Calculated properties

Crystal; Space group; Functional; Remark; ΔEf [eV atom⁻¹]; measured
SnTiMoTe6; Cm; rev-vdW-DF2; -; -0.31; -
Zr3Al3C5; P63/mmc; r2SCAN+SOC; -; -0.75; -
Sr2PbNbO6; P4/mmm; r2SCAN; -; -2.49; -
Hg4SeTe3; P-43m; SevenNet-0+D3(BJ) (machine-learned potential); -; -0.12; -
HfZrGe2O8; P2; MACE-MPA-0 (machine-learned potential); -; -2.62; -
MgMn2S4; Fd-3m; SevenNet-0 (machine-learned potential); -; -0.76; -
DyMnGe3; P63/mmc; PBE; -; -0.35; -
PbMnTe2; C2/m; MACE-MPA-0 (machine-learned potential); -; -0.24; -
AlCu; P63/mmc; rVV10; -; -0.04; AlCu (C2/m): formation enthalpy -9.8 kcal/mol, or -0.212 eV/atom (298 K)
Mn2ZnCuIn8; P422; MACE-MPA-0 (machine-learned potential); -; 0.04; -
Cd2ZnO3; C2/m; PBEsol; -; -0.90; -
MgHg3Se2Te2; P3m1; PBEsol; -; -0.37; -
WMo; Cmmm; PBEsol; -; 0.00; -
La2Nb2O9; C2/m; PBEsol; -; -2.80; -
Pb2AlTaO6; P4/mmm; LDA; -; -2.58; -
PbCdTe2; P4/mmm; rVV10; -; -0.30; -
Ga3PSb2; P3m1; PBEsol; -; -0.15; -
Si4GeC3; P-43m; PBEsol; -; 0.19; -
Sc3Al2N5; I4/mmm; PBEsol; -; -1.67; -
Sr2GeReO6; P-3m1; BLYP; "not the ground state; doubtful: it includes the strain energy of another functional's geometry"; -1.97; -
MnFeNi6; P4/mmm; PBEsol; -; -0.10; -
zirconium silicate; P2; PBEsol; -; -3.01; ZrSiO4 (I41/amd): formation enthalpy -3.516 eV/atom (powder, 298 K, oxide melt solution calorimetry)
HfGeSi2O8; P2221; PBE; -; -2.42; -
AgNa2N; P4/mmm; PBEsol; -; 0.19; -
Mn4Co4CN; P4/mmm; PBE; doubtful: it includes the strain energy of another functional's geometry; 0.02; -
GdIr4B4; P42/n; PBE+U; -; -0.55; -
WCrB8; C2/m; PBEsol; doubtful: it includes the strain energy of another functional's geometry; -0.23; -
TiMo2NbSi4; Pmm2; r2SCAN; -; -0.30; -
Nb2AlN3; P-6m2; SevenNet-l3i5 (machine-learned potential); -; -1.00; -
Ni5Au2; C2/m; PBEsol; doubtful: it includes the strain energy of another functional's geometry; 0.14; -
Rb2TaNbO6; Pmm2; SevenNet-l3i5 (machine-learned potential); -; -2.47; -
B20 manganese monosilicide; P213; PBEsol; -; -0.57; formation enthalpy -60.2 kJ/mol